Calculated properties

Ta3Zn (P4/mmm) by r2SCAN → unscreened plasma energy of the conduction electrons 4.90 eV, lowest unscreened intraband plasma energy over electric-field directions 4.37 eV, energy of the lowest plasmon mode 20.18 eV, localized surface plasmon resonance quality factor −ε1/ε2 at 633 nm 0.16, total solar absorptance of an opaque surface 40 %, visible transmittance T_vis at a film thickness of 10 nm 20 %
L10 AgAu (P4/mmm) by r2SCAN → unscreened plasma energy of the conduction electrons 8.74 eV, lowest unscreened intraband plasma energy over electric-field directions 8.38 eV, localized surface plasmon resonance quality factor −ε1/ε2 at 633 nm 6.6, total solar absorptance of an opaque surface 16 %, visible transmittance T_vis at a film thickness of 10 nm 63 %, interband ε2 averaged over 800–2500 nm 7.6; vs measured: Au0.5Ag0.5 (alloy, Fm-3m): plasma energy 9.02 eV (film, Drude term of a Drude plus two-critical-point model)
TcRu (P-6m2) by r2SCAN → unscreened plasma energy of the conduction electrons 8.10 eV, lowest unscreened intraband plasma energy over electric-field directions 7.89 eV, energy of the lowest plasmon mode 11.07 eV, total solar absorptance of an opaque surface 30 %, visible transmittance T_vis at a film thickness of 10 nm 7 %, energy width ΔE of the hyperbolic window 0.00 eV
Pd8AgGa2 (C2/m) by r2SCAN → unscreened plasma energy of the conduction electrons 4.67 eV, lowest unscreened intraband plasma energy over electric-field directions 4.10 eV, localized surface plasmon resonance quality factor −ε1/ε2 at 633 nm 0.49, total solar absorptance of an opaque surface 35 %, visible transmittance T_vis at a film thickness of 10 nm 27 %, energy width ΔE of the hyperbolic window 0.00 eV
HfNb₅Mo₄ (P4/mmm) by r2SCAN → unscreened plasma energy of the conduction electrons 5.87 eV, lowest unscreened intraband plasma energy over electric-field directions 4.32 eV, energy of the lowest plasmon mode 11.23 eV, localized surface plasmon resonance quality factor −ε1/ε2 at 633 nm 0.08, total solar absorptance of an opaque surface 33 %, visible transmittance T_vis at a film thickness of 10 nm 17 %
MgRh₂Si (P4/mmm) by r2SCAN → unscreened plasma energy of the conduction electrons 4.91 eV, lowest unscreened intraband plasma energy over electric-field directions 4.75 eV, energy of the lowest plasmon mode 19.12 eV, localized surface plasmon resonance quality factor −ε1/ε2 at 633 nm 0.01, total solar absorptance of an opaque surface 45 %, visible transmittance T_vis at a film thickness of 10 nm 29 %
CaAg₃ (R-3m) by r2SCAN → unscreened plasma energy of the conduction electrons 4.89 eV, lowest unscreened intraband plasma energy over electric-field directions 4.76 eV, energy of the lowest plasmon mode 8.66 eV, localized surface plasmon resonance quality factor −ε1/ε2 at 633 nm 3.1, total solar absorptance of an opaque surface 17 %, visible transmittance T_vis at a film thickness of 10 nm 54 %
Ba₃ScIn₄ (P4/mmm) by r2SCAN → unscreened plasma energy of the conduction electrons 3.62 eV, lowest unscreened intraband plasma energy over electric-field directions 2.42 eV, energy of the lowest plasmon mode 10.10 eV, localized surface plasmon resonance quality factor −ε1/ε2 at 633 nm 0.54, total solar absorptance of an opaque surface 42 %, visible transmittance T_vis at a film thickness of 10 nm 37 %
ScMnCoC2 (I-4m2) by r2SCAN → unscreened plasma energy of the conduction electrons 4.06 eV, lowest unscreened intraband plasma energy over electric-field directions 3.90 eV, energy of the lowest plasmon mode 13.87 eV, total solar absorptance of an opaque surface 48 %, visible transmittance T_vis at a film thickness of 10 nm 25 %, energy width ΔE of the hyperbolic window 0.00 eV
Sc₂Ir (Fd-3m) by r2SCAN → unscreened plasma energy of the conduction electrons 1.40 eV, energy of the lowest plasmon mode 11.91 eV, total solar absorptance of an opaque surface 43 %, visible transmittance T_vis at a film thickness of 10 nm 18 %, interband ε2 averaged over 800–2500 nm 40
Rh₂InSi (Cmcm) by r2SCAN → unscreened plasma energy of the conduction electrons 4.51 eV, lowest unscreened intraband plasma energy over electric-field directions 3.19 eV, energy of the lowest plasmon mode 18.89 eV, total solar absorptance of an opaque surface 48 %, visible transmittance T_vis at a film thickness of 10 nm 35 %, energy width ΔE of the hyperbolic window 0.00 eV
Hf₂C (R-3m) by r2SCAN → unscreened plasma energy of the conduction electrons 4.19 eV, lowest unscreened intraband plasma energy over electric-field directions 3.64 eV, energy of the lowest plasmon mode 18.40 eV, localized surface plasmon resonance quality factor −ε1/ε2 at 633 nm 0.11, total solar absorptance of an opaque surface 48 %, visible transmittance T_vis at a film thickness of 10 nm 36 %
NiCu₃ (R-3m) by r2SCAN → unscreened plasma energy of the conduction electrons 7.00 eV, lowest unscreened intraband plasma energy over electric-field directions 6.65 eV, energy of the lowest plasmon mode 10.60 eV, localized surface plasmon resonance quality factor −ε1/ε2 at 633 nm 0.76, total solar absorptance of an opaque surface 27 %, visible transmittance T_vis at a film thickness of 10 nm 29 %
MgAg₈Ga₂ (C2/m) by r2SCAN → unscreened plasma energy of the conduction electrons 6.91 eV, lowest unscreened intraband plasma energy over electric-field directions 6.52 eV, energy of the lowest plasmon mode 8.62 eV, localized surface plasmon resonance quality factor −ε1/ε2 at 633 nm 1.3, total solar absorptance of an opaque surface 20 %, visible transmittance T_vis at a film thickness of 10 nm 28 %
ordered W₀.₅Mo₀.₅ (Imma) by r2SCAN → unscreened plasma energy of the conduction electrons 7.69 eV, lowest unscreened intraband plasma energy over electric-field directions 7.57 eV, energy of the lowest plasmon mode 10.77 eV, total solar absorptance of an opaque surface 36 %, visible transmittance T_vis at a film thickness of 10 nm 16 %, energy width ΔE of the hyperbolic window 0.00 eV
Mn₂FeSi (I4/mmm) by r2SCAN → unscreened plasma energy of the conduction electrons 3.86 eV, lowest unscreened intraband plasma energy over electric-field directions 2.30 eV, energy of the lowest plasmon mode 19.05 eV, total solar absorptance of an opaque surface 46 %, visible transmittance T_vis at a film thickness of 10 nm 21 %, energy width ΔE of the hyperbolic window 0.00 eV